Calculated properties

We ran GGA-PBEsol on MnFe4Ga in Cmmm and found that its shear modulus of elasticity is 111 GPa and its Young modulus is 281 GPa.

We ran r²SCAN on Nb2V5MnSiB4 in Imm2, #44 and found that its shear modulus of elasticity is 66 GPa and its Young modulus is 177 GPa.

We ran r²SCAN on HfNbFe4Sn2 in P4/mmm, #123 and found that its shear modulus of elasticity is 82 GPa and its Young modulus is 205 GPa.

Measurements on RbF (Fm-3m) find a shear modulus of 12.7 GPa (single crystal, Voigt-Reuss-Hill average of single-crystal constants) and a Young's modulus of 33.35 GPa (NaCl structure, polycrystal, 298 K, Voigt-Reuss-Hill average of single-crystal constants, from single-crystal elastic constants). When rock-salt RbF in Fm-3m is calculated with r²SCAN, the shear modulus of elasticity is 14 GPa and the Young modulus is 37 GPa.